Computed values

When a (001) slab of NiSi [Pmmn, No. 59] (thickness t = 9.4 Å) is calculated with PBE, the density of states within about 0.2 eV of the Fermi level is 0.469 states/eV per atom.
When GeSb2STe3 [R3m] is calculated with LDA (remark: without LO-TO splitting), the top optical phonon is 217 cm-1.
When neutral interstitial H (H$_{i}$) in AuLa$_4$LiO$_8$ [Cmmm, No. 65] (28-atom supercell) is calculated with PBE+D3, the net spin moment of the cell is 1 μB and the largest spin moment on one atom is 0.402 μB.
When Zn2PBr [R3m] is calculated with PBE+D3(BJ), the lattice constant a is 3.984 Å, the lattice constant c is 20.31 Å, the density is 4.313 g/cm³, the mean distance to the nearest neighbour is 2.361 Å and the mean spacing of the layers is 6.770 Å.
When P substituting for S in SnGeSTe [R3m] (25% P) is calculated with r2SCAN (remark: doubtful), the lattice constant c is 21.95 Å.
When Ga$_2$AlB$_3$N$_3$P$_3$ [P31m, No. 157] is calculated with MACE-MPA-0 (machine-learned potential), the energy of formation is -0.4 eV/atom.
We ran LDA on a neutral Si vacancy in FeB-type TiSi [Pnma] (32-atom cell, Si-rich) (remark: doubtful: it includes the strain energy of another functional's geometry) and found that its defect formation energy is 3.2 eV.
In the lab, bulk Cd2BaP2 (P-3m1) shows a band gap of 1.46 eV (powder, photoluminescence). When a (11-20) slab of Cd$_2$BaP$_2$ [P-3m1, No. 164] (thickness t = 8.9 Å) is calculated with HSE06@PBE, the computed band gap is 1.3 eV.
We ran PBEsol on a slab cut parallel to the (010) plane of ordered BaGe$_{0.5}$Si$_{0.5}$ (around 8 Å in thickness, indices relative to the ordered structure's axes, outermost Si exchanged for Pb) and found that its mean distance to the nearest neighbour is 3.002 Å, its height between the outermost atoms is 5.891 Å and its distance from a replaced site to the nearest atom of the rest of the film is 2.713 Å.
We ran MACE-MPA-0 (machine-learned potential) on PbSnSTe [R3m] (remark: doubtful: the cell is unstable against strain in DFT) and found that its bulk modulus is 27 GPa.
In experiments on bulk GaP0.4As0.6 (alloy, F-43m), the band gap is 1.91 eV (300 K). We ran PBE+D3 on a (11-20) slab of ordered GaP$_{0.4}$As$_{0.6}$ [R3m, No. 160] (thickness t = 8.0 Å) and found that its computed band gap is 1.2 eV.
When a (110) slab of In$_3$K [Fm-3m, No. 225] (thickness t = 8.0 Å) is calculated with PBE, the computed band gap is 0.0 eV.
When PdPt$_3$Si$_4$ [Pm, No. 6] is calculated with r2SCAN, the density of states within about 0.4 eV of the Fermi level is 0.240 states/eV per atom.
We ran r²SCAN+rVV10 on a 2D sheet of Bi1 Ge1 Sb1 Te4 [R3m, #160] (1L) and found that its cleavage energy is 0.3 J/m2.
When a two-dimensional structure of ordered Cd$_{0.5}$Zn$_{0.5}$Cl$_2$ [C2/m, No. 12] (2L) is calculated with PBEsol+D3(BJ), the cleavage energy is 0.3 J/m2.
When a (010) slab of NiCoGeSi [Pmc2$_1$, No. 26] (thickness t = 17.7 Å) is calculated with PBE, the work function is 4.3 eV.
We ran PBEsol on the (110) surface of Sn [Ia-3] (11.2 Å film, hydrogen-capped) and found that its work function is 4.4 eV.
We ran SevenNet-0 (machine-learned potential) on NbTaLiKO$_6$ [R3, No. 146] (remark: doubtful: the cell and its end members may not have kept one structure) and found that its energy of mixing from KLiTa2O6 and KLiNb2O6 in the R3 structure is 1.096 meV/atom.
We ran PET-OMat-S+D3(BJ) (machine-learned potential) on W$_2$MoSe$_3$Te$_3$ [Cm, No. 8] and found that its volume is 22 Å³/atom.
We ran PBEsol on a neutral Te vacancy (site 4 of 4) in Cd2Zn3SeTe4 [Cm] (30-atom cell) and found that its mean outward shift of the defect site's first shell of neighbours is -0.062 Å and its largest shift of a host atom is 1.054 Å.
We ran PET-OMat-S (machine-learned potential) on a neutral missing Cd atom (v$_{Cd}$) in ZnCdMg$_2$O$_4$ [P3m1, No. 156] (relative to the pure elements, supercell of 32 atoms) and found that its defect formation energy is 4.5 eV.
When Ni$_2$Pd$_2$SiGe$_3$ [Pm, No. 6] is calculated with r2SCAN, the density of states within about 0.4 eV of the Fermi level is 0.323 states/eV per atom.
We ran PBE on a (10-10) slab of 4H-ZnS (thickness t = 16.7 Å) and found that its surface energy is 0.5 J/m2.
We ran PBEsol on Ta substituting for Ti (Ta$_{Ti}$) (site 2 of 2) in Ti$_2$FeCuO$_6$ [R3, No. 146] (1 of 8 replaced) and found that its net spin moment of the cell is 19 μB and its largest spin moment on one atom is 3.540 μB.
When a (111) slab of cubic BaCl$_2$ (thickness t = 4.3 Å) is calculated with LDA, the ionization energy is 7.1 eV.
We ran PBE on a (100) slab of BiAgOTe [P4/nmm, No. 129] (thickness t = 6.1 Å) (remark: doubtful: it includes the strain energy of another functional's geometry) and found that its surface energy is 0.5 J/m2.
In experiments on bulk InN (zincblende, F-43m), the band gap is 0.61 eV (direct). When the (110) surface of InN [F-43m] (10.6 Å film) is calculated with PBE, the computed smallest direct gap is 0.436 eV.
When a neutral missing Se atom (v$_{Se}$) (site 2 of 8) in ordered Ta$_{0.25}$Nb$_{0.75}$Se$_2$ [P3m1, No. 156] (relative to the pure elements, supercell of 36 atoms) is calculated with MACE-MPA-0 (machine-learned potential) (remark: doubtful: it includes the strain energy of another functional's geometry), the defect formation energy is 2.5 eV.
We ran LDA on InGaAlAs3 [P3m1] (remark: doubtful: the gap is so narrow that the bands may be inverted) and found that its hole mass (harmonic mean over directions) is 0.062 m_e.
When a (100) slab of NiRuGe$_2$ [P2$_1$, No. 4] (thickness t = 9.5 Å) is calculated with PBEsol (remark: doubtful: it includes the strain energy of another functional's geometry), the surface energy is 1.7 J/m2.
When a (100) slab of TiGeSi [C2/c, No. 15] (thickness t = 6.4 Å) is calculated with r2SCAN, the computed band gap is 0.0 eV.
When a neutral Se vacancy (site 1 of 3) in a sheet of Mo4Se7S (36-atom cell) is calculated with HSE06 (remark: doubtful), the electron affinity is 4.1 eV.